Calculations on tetragonal ZrOS (P4/nmm, #129) (-3.6% biaxial strain in the (110) plane) with hybrid DFT (HSE06) yield a calculated band gap of 1.6 eV.
With DFT-LDA, we obtain for ordered GeZr0.5Hf0.5O3 (P4/mmm, #123) an atomic volume of 13 Å³/atom.
With PET-OMat-S (machine-learned potential), we obtain for Au2Ni2In (P3m1) (remark: without LO-TO splitting) an ω_max(Γ) of 240 cm^-1.
With rSCAN, we obtain for ordered Sn0.5Ge0.125Si0.375 (Pmm2, #25) (-2.4% biaxial strain in the (010) plane) a strain energy per atom of 13.48 meV atom⁻¹ and an average in-plane stress (σxx + σyy)/2 (tensile > 0) of -3.270 GPa.
With DFT (PBEsol), we obtain for intermetallic AgAuAl (R3m, #160) (on the lattice of AgCuAl) a density of states within about 0.2 eV of the Fermi energy of 0.252 states/eV per atom and an average vF of 9.704 10⁵ m/s.
With DFT (PBEsol), we obtain for ordered HgS0.8Se0.2 (R3m, #160) an atomic volume of 26 Å³/atom.
Calculations on MgY2Te4 (magnesium yttrium telluride) (P-6m2, #187) (+2% biaxial strain in the (0001) plane) with DFT-LDA yield a hole effective mass mh* harmonically averaged over directions of 0.722 m_0, a strain energy per atom of 6.898 meV atom⁻¹ and an average in-plane stress (σxx + σyy)/2 (tensile > 0) of 1.393 GPa.
With MACE-MPA-0 (machine-learned potential), we obtain for ZnIrAs2 (zinc iridium arsenide) (R3m, #160) a lowest zone-centre optic mode frequency (negative when imaginary) of 39.42 cm^-1.
When TiS2 (P-3m1) is measured, the volume is 19.14 Å³/atom (diffraction). With DFT-LDA, we obtain for TiS2 (titanium sulfide) (P-3m1, #164) an atomic volume of 17 Å³/atom.
Calculations on TaTiRu2 (P4/mmm) (+1.5% biaxial strain in the (100) plane) with DFT (PBEsol) yield a calculated band gap of 0.0 eV.
With DFT (PBEsol), we obtain for Al3InN3As (P3m1, #156) (+1% biaxial strain in the (0001) plane) an a-axis length of 3.413 Å, a c of 11.43 Å, a crystallographic density Dx of 4.504 g/cm^3, an average nearest-neighbour interatomic distance of 2.003 Å, a shortest In nearest-neighbour distance of 2.131 Å and a longest In bond length in the first coordination shell of 2.223 Å.
With DFT (PBE), we obtain for intermetallic DyFe5GaAl6 (Imm2, #44) a ΔHf of -0.4 eV atom⁻¹.
With DFT (PBE), we obtain for ordered Sn0.5Si0.5O2 (Cmmm, #65) (+1.6% biaxial strain in the (100) plane) a strain energy per atom of 7.468 meV atom⁻¹ and an average in-plane stress (σxx + σyy)/2 (tensile > 0) of 7.342 GPa.
With DFT (r2SCAN), we obtain for HfGe3O8 (Amm2, #38) a calculated smallest direct gap of 2.526 eV.
In the lab, TiNi (Pm-3m) shows a formation enthalpy of -15.9 kcal/mol (CsCl type, 298 K). Calculations on CsCl-type TiNi with DFT (PBE) yield a ΔHf of -0.4 eV atom⁻¹.
Calculations on Pt3CoGeSi3 (Pm, #6) (-0.75% uniaxial strain along [100]) with revPBE yield a density of states within about 0.2 eV of the Fermi energy of 0.304 states/eV per atom.